Simulation summary

compound & space group & system & functional & remark & result & expt. \\
\hline
ZrAl$_2$Sn & Pmm2, orthorhombic & - & DFT (PBE) & doubtful & average v$_F$ 4.814 10⁵ m/s & - \\
InAl$_4$BN$_6$ & P3m1, trigonal & - & PET-OMat-S (machine-learned potential) & without LO-TO splitting & highest phonon wavenumber at q = 0 (without LO–TO splitting) 1124 cm⁻¹ & - \\
CaZnO$_2$ & P3m1, trigonal & biaxially strained by -1% in the (0001) plane & rigid-ion Morse (force field) & - & strain energy 1.794 meV/atom; half-trace of the in-plane stress tensor (compression negative) -2.588 GPa & - \\
Pb$_2$SnTiO$_6$ & P4/mmm, tetragonal & - & DFT (PBE) & - & calculated E$_{gap}$ 2.23 eV & - \\
SnPtSe$_4$ & - & free-standing 2D crystal, in-plane ε$_{xx}$ = ε$_{yy}$ = +3% & DFT (PBE) & - & mean nearest-neighbour distance 2.593 angstrom; thickness excluding van der Waals radii 2.921 angstrom; smallest first-neighbour distance of selenium 2.551 angstrom; d$_{max}$ from Se to its first coordination shell 2.773 angstrom & - \\
TaReS3Te & P3m1 & - & DFT (LDA) & doubtful: it includes the strain energy of another functional's geometry & formation energy -0.58 eV atom⁻¹ & - \\
In$_3$GaAl$_2$N$_6$ & Cm, monoclinic & under uniaxial strain of -3% in the [100] direction & DFT (PBEsol) & - & a-axis lattice constant 16.73 angstrom; lattice constant b 3.359 angstrom; c-axis length 5.486 angstrom; density ρ 5.948 g cm⁻³; mean nearest-neighbour distance 1.952 angstrom; smallest first-neighbour distance of nitrogen 1.866 angstrom & - \\
SnCuO$_2$ & P4mm, tetragonal & - & DFT (r2SCAN) & - & density of states N(E) averaged over approximately E$_F$ ± 0.2 eV 0.310 states/eV per atom; average v$_F$ 4.209 10⁵ m/s & - \\
TiFePt$_3$Ni$_3$ & P-4m2, tetragonal & - & EAM (force field) & without LO-TO splitting & highest phonon wavenumber at q = 0 (without LO–TO splitting) 275 cm⁻¹ & - \\
NiIn$_4$ & I4/mmm, tetragonal & - & DFT (PBEsol) & - & V/N 21.1 Å3/atom & - \\
TaNb3As2N2 & Pmm2 & - & SevenNet-l3i5 (machine-learned potential) & doubtful: it relaxed to a cell whose proportions differ from the given one's by over 8% & formation energy -0.58 eV atom⁻¹ & - \\
ordered Sb$_2$Se$_{0.5}$Te$_{2.5}$ & P1, triclinic & - & PET-OMat-S+D3(BJ) (machine-learned potential) & - & V/N 30.8 Å3/atom & - \\
Fe$_2$PdNi & P4/mmm, tetragonal & - & DFT (PBEsol) & - & largest local spin magnetic moment μ$_{spin}$ 3.017 μB & - \\
ordered Mg$_{0.5}$Zn$_{0.5}$O & P3m1, trigonal & under uniaxial strain of -3% in the [0001] direction & GW (G0W0 from LDA) & - & calculated direct gap E$_g$,dir 3.775 eV & Mg0.5Zn0.5O (alloy, P63mc): band gap 4.5 eV (film) \\
InGa$_2$Al$_3$As$_6$ & Cm, monoclinic & biaxially strained by -1.5% in the (001) plane & PET-OMat-S+D3(BJ) (machine-learned potential) & - & V/N 23.2 Å3/atom & - \\
Ba$_2$BiTaO$_6$ & I4/m, tetragonal & - & HSE06@PBE & - & calculated direct gap E$_g$,dir 3.810 eV & Ba2BiTaO6 (R-3): band gap 3.2 eV (film, 40 nm, optical absorption) \\
MnFe2Co2Ni7 & P-4m2 & - & MEAM (force field) & without LO-TO splitting & highest phonon wavenumber at q = 0 (without LO–TO splitting) 300 cm⁻¹ & - \\
Ti$_2$PbC & P6$_3$/mmc, hexagonal & biaxially strained by -1.5% in the (0001) plane & PET-OMAD-S (machine-learned potential) & - & strain energy 6.225 meV/atom; half-trace of the in-plane stress tensor (compression negative) -4.341 GPa & - \\
ordered Mo$_{0.5}$W$_{0.5}$S$_{1.5}$Te$_{0.5}$ & P3m1, trigonal & - & revPBE & - & calculated E$_{gap}$ 0.21 eV & - \\
NiPdCu2In2 & P-6m2 & - & PET-OMat-S (machine-learned potential) & - & V/N 15.7 Å3/atom & - \\
V$_4$CN$_3$ & Pm-3m, cubic & under uniaxial strain of -3.6% in the [001] direction & DFT (PBEsol) & - & V/N 8.3 Å3/atom & - \\
Pd2Si & P63/mmc & at 1.5 GPa & SCAN & - & density of states N(E) averaged over approximately E$_F$ ± 0.2 eV 0.424 states/eV per atom & - \\
ordered ZnSn$_{0.5}$Si$_{0.5}$O$_3$ & R3, rhombohedral & - & LDA (VWN) & - & CBM effective mass 0.26 mₑ & - \\
GeSiN$_2$O & Cm, monoclinic & - & DFT (PBEsol) & - & calculated E$_{gap}$ 3.73 eV & - \\
HfZrNb2N4 & P2/m & +1.6% biaxial strain in the (001) plane, other dimensions held & DFT (PBEsol) & - & mean nearest-neighbour distance 2.238 angstrom; smallest first-neighbour distance of hafnium 2.228 angstrom; d$_{max}$ from Hf to its first coordination shell 2.229 angstrom & - \\
InGaAlSb$_3$ & P3m1, trigonal & uniaxial strain ∥ [11-20]: +3.6%, transverse dimensions constant & MACE-MPA-0 (machine-learned potential) & - & min. optical phonon freq. at Γ (imag. as negative) 40.03 cm⁻¹ & - \\
Sn$_2$PbSiO$_8$ & P2, monoclinic & - & DFT (r2SCAN) & - & formation energy -1.77 eV atom⁻¹ & - \\
Te & Pm-3m, cubic & - & PBE+D3(BJ) & - & density of states N(E) averaged over approximately E$_F$ ± 0.4 eV 0.554 states/eV per atom & - \\
PdCdInZn & P4mm, tetragonal & - & MACE-MPA-0 (machine-learned potential) & - & C$_{44}$ 32.75 GPa; ν$_H$ 0.394 & - \\
LiAg2Ge & Fm-3m & - & PW91 & - & V/N 16.8 Å3/atom & volume 15.82 Å³/atom (diffraction) \\
LiCoOSe & R3m & at 6 GPa & DFT (LDA) & - & calculated E$_{gap}$ 0.32 eV & - \\
GeSi$_2$ & C2/m, monoclinic & under uniaxial strain of -3% in the [100] direction & HSE06@PBE & - & calculated E$_{gap}$ 0.68 eV & - \\